Calculated properties

crystal  space group  system  theory  remark  result  measured
Ba3Al4O9  P-1  at 300 K  r²SCAN  -  lattice thermal conductivity 2.6 W/(m K); isotopically pure lattice thermal conductivity 2.6 W/(m K); lattice thermal conductivity in 100 nm grains 1.8 W/(m K); lattice thermal diffusivity 1.4 mm²/s; isochoric heat capacity 1.91 MJ/(m³ K); heat capacity weighted anharmonic linewidth percent of frequency 2.0  -
HfSiO4  I41/amd  at 600 K  r²SCAN  -  lattice thermal conductivity 9.5 W/(m K); isotopically pure lattice thermal conductivity 9.5 W/(m K); lattice thermal conductivity in 100 nm grains 6.6 W/(m K); lattice thermal diffusivity 2.8 mm²/s; isochoric heat capacity 3.37 MJ/(m³ K); heat capacity weighted anharmonic linewidth percent of frequency 2.1  -
Bi2WO4(TeO3)2  C2/c  at 300 K  r2SCAN+rVV10  -  lattice thermal conductivity 2.0 W/(m K); isotopically pure lattice thermal conductivity 2.0 W/(m K); lattice thermal conductivity in 100 nm grains 1.6 W/(m K); lattice thermal diffusivity 0.87 mm²/s; isochoric heat capacity 2.30 MJ/(m³ K); heat capacity weighted anharmonic linewidth percent of frequency 2.5  -
rhombohedral YInSe3  R3m  T = 300 K  r2SCAN+rVV10  -  lattice thermal conductivity (a) 8.6 W/(m K); lattice thermal conductivity (b) 8.6 W/(m K); lattice thermal conductivity (c) 1.7 W/(m K)  -
NiGe(BO3)2  R-3  at 300 K  r2SCAN+U  -  lattice thermal conductivity 22 W/(m K); isotopically pure lattice thermal conductivity 23 W/(m K); lattice thermal conductivity in 100 nm grains 13 W/(m K); lattice thermal diffusivity 7.5 mm²/s; isochoric heat capacity 2.88 MJ/(m³ K); heat capacity weighted anharmonic linewidth percent of frequency 0.84  -
wurtz-stannite Cu2FeSiS4  -  T = 300 K  r²SCAN  -  lattice thermal conductivity (a) 5.8 W/(m K); lattice thermal conductivity (b) 5.7 W/(m K); lattice thermal conductivity (c) 6.5 W/(m K)  -
orthorhombic Y3Ge5  Fdd2  T = 600 K  r²SCAN  metallic, and in good metals electrons carry most of the heat; by r2SCAN, their part is 6 W/(m K) at 300 K; the lattice part leaves out scattering by electrons, so may be too high  lattice thermal conductivity 0.85 W/(m K); isotopically pure lattice thermal conductivity 0.85 W/(m K); lattice thermal conductivity in 100 nm grains 0.77 W/(m K); lattice thermal diffusivity 0.44 mm²/s; isochoric heat capacity 1.91 MJ/(m³ K); heat capacity weighted anharmonic linewidth percent of frequency 6.5  -
CaMgIn4S8  R3m  at 300 K  r²SCAN  -  lattice thermal conductivity (a) 1.9 W/(m K); lattice thermal conductivity (b) 1.9 W/(m K); lattice thermal conductivity (c) 1.8 W/(m K)  -
tetragonal GaAs (gallium arsenide)  P42/mnm  T = 300 K  r2SCAN+rVV10  -  lattice thermal conductivity 22 W/(m K); isotopically pure lattice thermal conductivity 23 W/(m K); lattice thermal conductivity in 100 nm grains 10 W/(m K); lattice thermal diffusivity 14 mm²/s; isochoric heat capacity 1.62 MJ/(m³ K); heat capacity weighted anharmonic linewidth percent of frequency 0.65  GaAs (F-43m): thermal conductivity 0.46 W/(cm K) (high resistivity)
orthorhombic K2NaAlO3  Cmme  T = 300 K  r²SCAN  -  lattice thermal conductivity 3.7 W/(m K); isotopically pure lattice thermal conductivity 3.7 W/(m K); lattice thermal conductivity in 100 nm grains 2.9 W/(m K); lattice thermal diffusivity 1.7 mm²/s; isochoric heat capacity 2.22 MJ/(m³ K); heat capacity weighted anharmonic linewidth percent of frequency 3.2  -
monoclinic Mg3TeSe2  Cc  T = 300 K  r2SCAN+rVV10  -  lattice thermal conductivity 9.6 W/(m K); isotopically pure lattice thermal conductivity 10 W/(m K); lattice thermal conductivity in 100 nm grains 4.7 W/(m K); lattice thermal diffusivity 7.1 mm²/s; isochoric heat capacity 1.35 MJ/(m³ K); heat capacity weighted anharmonic linewidth percent of frequency 0.70  -
trigonal Ba3MnTa2O9 (barium manganese tantalate)  P-3m1  T = 600 K  r2SCAN+U  -  lattice thermal conductivity 2.4 W/(m K); isotopically pure lattice thermal conductivity 2.4 W/(m K); lattice thermal conductivity in 100 nm grains 2.1 W/(m K); lattice thermal diffusivity 0.87 mm²/s; isochoric heat capacity 2.78 MJ/(m³ K); heat capacity weighted anharmonic linewidth percent of frequency 5.0  -
monazite-type yttrium phosphate  -  T = 600 K  r²SCAN  -  lattice thermal conductivity (a) 2.3 W/(m K); lattice thermal conductivity (b) 2.2 W/(m K); lattice thermal conductivity (c) 2.2 W/(m K)  -
monoclinic Ag2In2TeS3  C2  T = 300 K  r2SCAN+rVV10  -  lattice thermal conductivity 0.58 W/(m K); isotopically pure lattice thermal conductivity 0.58 W/(m K); lattice thermal conductivity in 100 nm grains 0.49 W/(m K); lattice thermal diffusivity 0.39 mm²/s; isochoric heat capacity 1.48 MJ/(m³ K); heat capacity weighted anharmonic linewidth percent of frequency 4.9  -
trigonal ordered Mg0.2Zn0.8O  P3m1  T = 600 K  r²SCAN  -  lattice thermal conductivity 13 W/(m K); isotopically pure lattice thermal conductivity 14 W/(m K); lattice thermal conductivity in 100 nm grains 9.2 W/(m K); lattice thermal diffusivity 4.0 mm²/s; isochoric heat capacity 3.28 MJ/(m³ K); heat capacity weighted anharmonic linewidth percent of frequency 2.1  -
orthorhombic HfTe5 (hafnium pentatelluride)  Cmcm  T = 300 K  r2SCAN+rVV10  -  lattice thermal conductivity 2.3 W/(m K); isotopically pure lattice thermal conductivity 2.3 W/(m K); lattice thermal conductivity in 100 nm grains 1.7 W/(m K); lattice thermal diffusivity 1.9 mm²/s; isochoric heat capacity 1.20 MJ/(m³ K); heat capacity weighted anharmonic linewidth percent of frequency 1.4  thermal conductivity 0.41 W/(m K) (single crystal, along b, 295 K, time-domain thermoreflectance)